{"compound": "(100) HgSe surface", "space_group": "Pmmn", "system": "8.7 Å thick layer", "experimental value": "HgSe (F-43m): ionisation energy = 5.8 eV (photoelectric threshold)", "method": "HISS+SOC", "ionization potential (IP) [eV]": 6.17}
{"compound": "(110) Sr5Ca surface", "space_group": "P4/mmm", "system": "13.1 Å thick layer", "method": "DFT-PBEsol", "D(E) averaged from about 0.2 eV below to about 0.2 eV above E_F [states/eV per atom]": 1.219}
{"compound": "(001) AgInSn3 surface", "space_group": "C2/m", "system": "17.4 Å thick layer", "method": "HISS", "work function [eV]": 4.19}
{"compound": "Ga3NPSb", "space_group": "C2", "system": "Se_{Sb} center, 1 in every 5 substituted", "method": "DFT (r2SCAN)", "D(E) averaged from about 0.4 eV below to about 0.4 eV above E_F [states/eV per atom]": 0.121}
{"compound": "Ga2AlN2As", "space_group": "Pm", "system": "V_{N}^0 center (site 4 of 4), 24-atom supercell, referenced to the pure elements", "method": "PET-OMat-S (machine-learned potential)", "defect formation energy [eV]": 2.64}
{"compound": "(11-20) RbFeO6I surface", "space_group": "P312", "system": "5.0 Å thick layer", "method": "DFT (r2SCAN)", "electron affinity [eV]": 5.60}
{"compound": "(100) YPd2Si surface", "space_group": "Pnma", "system": "7.3 Å thick layer", "method": "DFT-PBEsol", "D(E) averaged from about 0.2 eV below to about 0.2 eV above E_F [states/eV per atom]": 0.812}
{"compound": "Mo5RuIrAl", "space_group": "Pmm2", "system": "Ir_{Ru}^0 center, 32-atom supercell, referenced to the pure elements", "method": "r2SCAN+SOC", "remark": "doubtful: it includes the strain energy of another functional's geometry", "defect formation energy [eV]": -0.12}
{"compound": "W2Ag2CuAl3", "space_group": "P4mm", "system": "Zr_{W} center (next to 4 Ag, 4 Al and 4 Cu), 1 in every 8 substituted", "method": "optB86b-vdW", "D(E) averaged from about 0.4 eV below to about 0.4 eV above E_F [states/eV per atom]": 0.624}
{"compound": "Zr4N3", "space_group": "I4/mmm", "system": "C_{i}^0 center, 35-atom supercell, N-rich conditions", "method": "DFT (LDA)", "remark": "doubtful: it includes the strain energy of another functional's geometry", "defect formation energy [eV]": -2.59}
{"compound": "Fr2KAlCl6", "space_group": "Fm-3m", "system": "(110) surface, 15.0 Å film", "method": "hybrid DFT (HSE06)", "electron affinity [eV]": 1.90}
{"compound": "TiMo3S6Se2", "space_group": "Pm", "system": "neutral Mo vacancy (site 3 of 3), 24-atom cell", "method": "r2SCAN+D3(BJ)", "remark": "doubtful: the cell, or its vacuum, may be too small for this result", "D(E) averaged from about 0.4 eV below to about 0.4 eV above E_F [states/eV per atom]": 0.446}
{"compound": "ordered ZnS0.6Se0.4", "space_group": "C2", "method": "DFT-PBEsol", "cell parameter a [angstrom]": 12.21, "b lattice parameter [angstrom]": 5.466, "lattice parameter c [angstrom]": 8.639, "crystal density [g/cm^3]": 4.728, "mean nearest-neighbor separation [angstrom]": 2.343, "β (conventional cell) [deg]": 135.0}
{"compound": "ordered Cs2Rb0.5K0.25Na0.25As", "space_group": "Imm2", "method": "DFT-PBEsol", "crystal density [g/cm^3]": 3.898, "mean nearest-neighbor separation [angstrom]": 3.550, "cell parameter a [angstrom]": 5.872, "b lattice parameter [angstrom]": 22.73, "lattice parameter c [angstrom]": 10.19, "K–neighbour distance averaged over the 3 closest atoms [angstrom]": 3.470}
{"compound": "LaZr2Ir2", "space_group": "I4/mmm", "system": "Ir_{i}^0 center, 25-atom supercell, referenced to the pure elements", "method": "r2SCAN+SOC", "remark": "doubtful: it includes the strain energy of another functional's geometry", "defect formation energy [eV]": -0.25}
{"compound": "Ta6W5Ru", "space_group": "Immm", "system": "Ru_{W}^0 center (site 3 of 3), supercell size: 24 atoms", "method": "DFT (LDA)", "D(E) averaged from about 0.4 eV below to about 0.4 eV above E_F [states/eV per atom]": 0.502}
{"compound": "RbKFe2Se4", "space_group": "C2", "method": "WC", "maximum local spin moment [Bohr magnetons]": 3.081}
{"compound": "TiRu2NiAl2", "space_group": "P4mm", "system": "Ga_{Al} center (next to 5 Al, 4 Ni, 4 Ru and 1 Ti), 1 in every 8 substituted", "method": "DFT-PBEsol", "D(E) averaged from about 0.4 eV below to about 0.4 eV above E_F [states/eV per atom]": 0.429}
{"compound": "(110) Ag5Al2 surface", "space_group": "I4/mmm", "system": "4.3 Å thick layer", "method": "HSEsol", "work function [eV]": 4.42}
{"compound": "Nb5Ir7", "space_group": "Pmm2", "system": "Cu_{Ir} center (site 5 of 5), 1 in every 14 substituted", "method": "DFT (r2SCAN)", "substitutional energy [eV]": 1.00}
{"compound": "(100) BaScSi surface", "space_group": "P4/nmm", "system": "9.5 Å thick layer", "method": "DFT (r2SCAN)", "D(E) averaged from about 0.2 eV below to about 0.2 eV above E_F [states/eV per atom]": 1.178}
{"compound": "L12 Fe3Pt", "space_group": "Pm-3m", "system": "Ag substituting for Fe, 1 in 24", "method": "hybrid DFT (HSE06)", "remark": "doubtful: the cells may differ in a second way, such as a distortion that only some of them made, so their differences needn't come from the stated change", "substitutional energy [eV]": -0.51}
{"compound": "Mo2S3", "space_group": "P2_1/m", "experimental value": "volume = 16.48 Å³/atom (diffraction)", "method": "GFN1-xTB (tight binding)", "remark": "doubtful: it relaxed to a cell whose proportions differ from the given one's by over 8%", "volume [Å³ per atom]": 18.8}
{"compound": "face-centered cubic Ni", "system": "Sb_{Ni} center, 1 in every 27 substituted", "method": "PBEsol+DMFT", "largest persistent d-electron local moment in the paramagnet [Bohr magnetons]": 0.332, "largest instantaneous d-shell magnetic moment [Bohr magnetons]": 1.047}
{"compound": "(010) SrScCuTe3 surface", "space_group": "P2_1/m", "system": "4.2 Å thick layer", "method": "DFT-PBEsol", "electron affinity [eV]": 3.42}
{"compound": "Sc3Se2S", "space_group": "Immm", "method": "WC", "D(E) averaged from about 0.2 eV below to about 0.2 eV above E_F [states/eV per atom]": 0.544}
{"compound": "(100) Hf2Zn surface", "space_group": "I4/mmm", "system": "11.2 Å thick layer", "method": "DFT-PBEsol", "D(E) averaged from about 0.2 eV below to about 0.2 eV above E_F [states/eV per atom]": 1.062}
{"compound": "(001) SrPdP surface", "space_group": "P2_13", "system": "12.7 Å thick layer", "method": "BEEF-vdW", "work function [eV]": 3.80}
{"compound": "(110) Nb8Pt surface", "space_group": "I4/mmm", "system": "13.7 Å thick layer", "method": "HSEsol", "remark": "doubtful: it includes the strain energy of another functional's geometry", "surface energy γ [J/m²]": 2.93}
{"compound": "(11-20) ordered Mg0.5Hg0.5I surface", "space_group": "R-3m", "system": "10.2 Å thick layer", "method": "sX-LDA", "theoretical bandgap energy [eV]": 2.27}
{"compound": "thortveitite (Sc2Si2O7)", "method": "RS-DDH", "theoretical largest energy gap near the Fermi level [eV]": 7.638, "theoretical E_LUMO − E_HOMO [eV]": 7.638}
{"compound": "YRh4Ga2Al", "space_group": "R-3m", "system": "Rh_{Ga}^0 center, supercell size: 32 atoms", "method": "SOGGA", "D(E) averaged from about 0.4 eV below to about 0.4 eV above E_F [states/eV per atom]": 0.391}